Simulation summary

We ran PBEsol on Li2FeO3 (Cmc21) and found that its magnetization M is 0.00 μ_B/atom. Experimentally, Mn3AlC (Pm-3m) has a net moment of 0.72 μB/atom (extrapolated to 0 K, from the saturation magnetisation, on an induction-melted alloy). When Mn3AlC (Pm-3m, No. 221) (spins ferromagnetic) is calculated with PBE, the magnetization M is 0.78 μ_B/atom. We ran SCAN on Fe3CoB4 (Imm2, No. 44) (+0.5% uniaxial strain along [100]) and found that its magnetization M is 0.60 μ_B/atom. We ran r2SCAN on Na3Cr2SbO6 (C2/m) and found that its magnetization M is 0.00 μ_B/atom. We ran r2SCAN on cubic perovskite potassium nickel trifluoride (Pm-3m, No. 221) (-3% biaxial strain in the (001) plane) and found that its magnetization M is 0.00 μ_B/atom. We ran PBEsol on Ti2TaVO8 (Pmm2) (+1.5% shear strain between [100] and [001]) and found that its magnetization M is 0.13 μ_B/atom. We ran PBEsol on MnFeCo3Ni3 (P4mm, No. 99) (+4.5% uniaxial strain along [001]) and found that its magnetization M is 1.38 μ_B/atom. We ran PBEsol on MnFe2 (Fmmm, No. 69) and found that its magnetization M is 1.63 μ_B/atom. We ran PBEsol on stannite copper manganese tin selenide and found that its magnetization M is 0.59 μ_B/atom. When LaCo5 (P6/mmm) is measured, the saturation moment per atom is 1.18 μB (CaCu5 type, 4.2 K). When CaCu5-type LaCo5 (P6/mmm, No. 191) is calculated with r²SCAN+rVV10, the magnetization M is 1.29 μ_B/atom. When Co2Te3O8 (C2/c, No. 15) is calculated with PBE+U, the magnetization M is 0.00 μ_B/atom. We ran PBE on CdCrO2 (Cmmm, No. 65) and found that its magnetization M is 0.07 μ_B/atom.